Compound & Symmetry & System & Method & Result & expt. \\
\hline
Mo$_{2}$WN$_{3}$ & P-6m2, no. 187 & biaxial ε$_{∥}$ = -1%, (11-20) plane & PBEsol & atomic volume 9.7 A^3/atom & - \\
TiSi$_{5}$C$_{5}$Sn & Pm, no. 6 & - & PBEsol & ΔE$_{f}$ 0.10 eV per atom & - \\
PbHfBa$_{2}$O$_{6}$ & P4/mmm, no. 123 & - & PW91 & calculated band gap E$_{g}$ 0.24 eV & - \\
NbTaP$_{2}$ & Imm2, no. 44 & biaxial ε$_{∥}$ = +3%, (100) plane & PBE & atomic volume 16.5 A^3/atom & - \\
Ge$_{3}$Si$_{3}$N$_{8}$ & P-6, no. 174 & biaxial ε$_{∥}$ = -1%, (0001) plane & PBEsol & strain energy E$_{s}$ 3.408 meV/atom; average in-plane stress (tensile positive) -4.725 GPa & - \\
B1 CsF & - & biaxial ε$_{∥}$ = +3%, (001) plane & MACE-MPA-0 (machine-learned potential) & strain energy E$_{s}$ 5.837 meV/atom; average in-plane stress (tensile positive) 1.031 GPa & - \\
LiNbO3-type ZnGeO$_{3}$ & R3c, no. 161 & biaxial ε$_{∥}$ = -1%, (10-10) plane & GLLB-SC & m$_{h}$* (harmonic average over directions) 3.242 m₀ & - \\
alpha-Ti & - & - & PBE & atomic volume 17.4 A^3/atom & volume 17.66 Å³/atom (diffraction) \\
ReMgSrBaO$_{6}$ & F-43m, no. 216 & ε_[001] = +1.5%, uniaxial & r2SCAN & density of states N(E) averaged over approximately E$_{F}$ ± 0.2 eV 0.358 states/eV per atom; spin polarisation near the Fermi level 99.45 %; maximum spin magnetic moment on a single atom 0.817 μB & - \\
AgInW2O8 & P2/c & -2.4% biaxial strain in the (001) plane, other dimensions held & r2SCAN & average nearest-neighbour interatomic distance 1.895 Å; shortest W nearest-neighbour distance 1.742 Å; maximum distance from W to its first-shell neighbors 2.185 Å & - \\
NiZr & R-3m, no. 166 & P = 7.5 GPa & PBEsol & mass per unit volume 7.662 g/cm3; average nearest-neighbour interatomic distance 2.559 Å; shortest Ni–X distance (X any atom) 2.559 Å & - \\
Cd3ZnTe2Se2 & Cmm2 & +0.75% uniaxial strain along [010] & Stillinger-Weber (force field) & atomic volume 29.4 A^3/atom & - \\
Sn2PbSi & Pmm2 & -0.75% biaxial strain in the (001) plane & LAK & strain energy E$_{s}$ 0.856 meV/atom; average in-plane stress (tensile positive) -0.527 GPa & - \\
NaLiAu2Ge2 & Imm2 & +2.4% biaxial strain in the (100) plane & r2SCAN & density of states N(E) averaged over approximately E$_{F}$ ± 0.2 eV 0.254 states/eV per atom; strain energy E$_{s}$ 3.990 meV/atom; average in-plane stress (tensile positive) 1.402 GPa & - \\
AlCuCs$_{2}$Br$_{6}$ & Fm-3m, no. 225 & - & PET-OMAD-S (machine-learned potential) & lowest optical phonon frequency at Γ (imaginary shown as negative) 20.77 cm-1 & - \\
chalcopyrite GaCuSe$_{2}$ & - & biaxial ε$_{∥}$ = -1.6%, (001) plane & PET-OMAD-S (machine-learned potential) & lowest optical phonon frequency at Γ (imaginary shown as negative) 57.08 cm-1 & - \\
SnSi$_{4}$C$_{5}$ & R3m, no. 160 & - & PBE & m$_{e}$* 0.39 m₀ & - \\
Bi2S3 & - & sheet & r2SCAN & electron affinity 4.30 eV & - \\
HgCaMg$_{2}$O$_{4}$ & R3m, no. 160 & - & PBE+D3(BJ) & atomic volume 11.7 A^3/atom & - \\
Co & Fm-3m, no. 225 & - & PBEsol & density of states N(E) averaged over approximately E$_{F}$ ± 0.2 eV 1.121 states/eV per atom; ⟨v$_{F}$⟩ 3.856 10⁵ m/s; spin polarisation near the Fermi level -73.17 %; VRH shear modulus G 120.3 GPa; Young's modulus E in the Hill approximation 311.0 GPa; elastic modulus C$_{11}$ 344.5 GPa & Young's modulus 199.7 GPa (β (fcc), 298 K), C11 225 GPa (298 K); Co (P63/mmc): shear modulus 75 GPa \\
BiLa$_{4}$Sb & Cmcm, no. 63 & - & SevenNet-l3i5 (machine-learned potential) & VRH shear modulus G 15.12 GPa; Young's modulus E in the Hill approximation 41.27 GPa; maximum phonon frequency at Γ (simulation cell) 110.8 cm-1; total-energy difference E − E(ordered I4mm) 3.874 meV/atom & - \\
Lu3NbO7 & Cmmm & - & r2SCAN & atomic volume 13.0 A^3/atom & - \\
Al$_{2}$O$_{3}$ & Pnma, no. 62 & - & PBE & ΔE$_{f}$ -2.74 eV per atom & Al2O3 (corundum (α), R-3c): formation enthalpy -399.09 kcal/mol, or -3.4612 eV/atom (298 K) \\
In$_{2}$SSe$_{2}$ & P-3m1, no. 164 & biaxial ε$_{∥}$ = +2%, (0001) plane & r²SCAN+D3(BJ) & lattice parameter a 3.983 Å; c lattice constant 9.262 Å; mass per unit volume 5.477 g/cm3; average nearest-neighbour interatomic distance 2.693 Å; shortest In nearest-neighbour distance 2.644 Å; maximum distance from In to its first-shell neighbors 2.887 Å & - \\